Simulation summary

crystal, symmetry, method, result, experiment
Al2RhV, P4/mmm, DFT-r2SCAN, interband ε2 (3 eV) 13; interband ε2 (5 eV) 6.3, -
Ga4Ag2Mg3, C2/m, DFT-r2SCAN, unscreened plasma energy of free electrons 5.28 eV; least unscreened plasma energy over polarisations 4.43 eV; lowest plasmon 12.86 eV; plasmonic quality −ε1/ε2 at 633 nm 0.19; sunlight absorbed by an opaque piece 30 %; daylight through a 10 nm film 12 %, -
GaAu6Ge, P-1, DFT-r2SCAN, absorption of a small sphere in water (400 to 700 nm) 15 μm²/μm³; absorption of a small sphere in water (700 to 1350 nm) 3.7 μm²/μm³, -
Fe2P3S, Pm, DFT-r2SCAN, net moment 0.06 μB/atom, -
InAgLa2, Pmm2, DFT-r2SCAN, plasma frequency 2.72 eV; rms Fermi velocity 2.75 ×10⁵ m/s; resistivity times mean free path 20.5 ×10⁻¹⁶ Ω m²; lowest plasma frequency 2.02 eV; highest plasma frequency 3.43 eV; resistivity times mean free path along best axis 14.0 ×10⁻¹⁶ Ω m², -
RuPuSb, P-62m, DFT-r2SCAN, plasma frequency 1.95 eV; rms Fermi velocity 1.92 ×10⁵ m/s; resistivity times mean free path 35.0 ×10⁻¹⁶ Ω m²; lowest plasma frequency 1.50 eV; highest plasma frequency 2.14 eV; resistivity times mean free path along best axis 31.4 ×10⁻¹⁶ Ω m², -
Al2CuMg3Gd3, P-62m, DFT-r2SCAN, field gradient Vzz (Gd) -10.2 ×10²¹ V/m²; field gradient's asymmetry (Gd) 0.84; quadrupole coupling size (Gd) 312 MHz; highest NQR line (Gd) 173 MHz; field gradient Vzz (Mg) -0.11 ×10²¹ V/m²; field gradient's asymmetry (Mg) 0.88, -
zircon VScO4, -, DFT-HSE06, calculated least direct gap 4.16 eV; calculated band gap with spin-orbit coupling 4.16 eV, "optical gap 3.49 eV (77 K, lowest band of the luminescence excitation spectrum)"
BeN4H12Cl2, Pna21, r2SCAN+rVV10, "electrons per atom (filled shells, N 2p) 4.3; band centre from the valence band top (filled shells, N 2p) -4.91 eV; electrons per atom (filled shells, H 1s) 0.5; band centre from the valence band top (filled shells, H 1s) -5.92 eV; electrons per atom (filled shells, Cl 3p) 5.7; band centre from the valence band top (filled shells, Cl 3p) -0.25 eV", -
NiPbSr3O6, R-3c, r2SCAN+U, gap slope with pressure 9.5 meV/GPa; calculated gap slope with log volume -1.05 eV; calculated least direct gap slope with log volume -1.29 eV; log moment slope with log volume 0.00; hydrostatic bulk modulus 110 GPa, -
BaAs2Te2Se6, P-1, r2SCAN+rVV10, mean Bader basin volume (Ba) 28.4 Å³; mean Bader basin volume (As) 22.5 Å³; mean Bader basin volume (Te) 28.7 Å³; mean Bader basin volume (Se) 33.4 Å³, -
Al2RhZr6, P-62m, DFT-r2SCAN, elastic constant (C11) 191 GPa; elastic constant (C12) 80.9 GPa; elastic constant (C13) 71.0 GPa; elastic constant (C33) 176 GPa; elastic constant (C44) 58.0 GPa, -